Calculated properties

At the LDA level, CoAgTe4 (space group P2/m) (1 GPa) shows an atomic volume of 23.6 Å^3/atom.
In experiments on SnCu (P63/mmc), the volume is 19.33 Å³/atom (diffraction). At the HSE03 level, NiAs-type SnCu (space group P63/mmc) shows an atomic volume of 19.0 Å^3/atom.
According to PBEsol, Ni9In2Sb (space group P-3m1) has a formation enthalpy of -0.12 eV atom⁻¹.
At the r2SCAN level, CaLuNO (space group Pmma) shows a formation enthalpy of -2.45 eV atom⁻¹.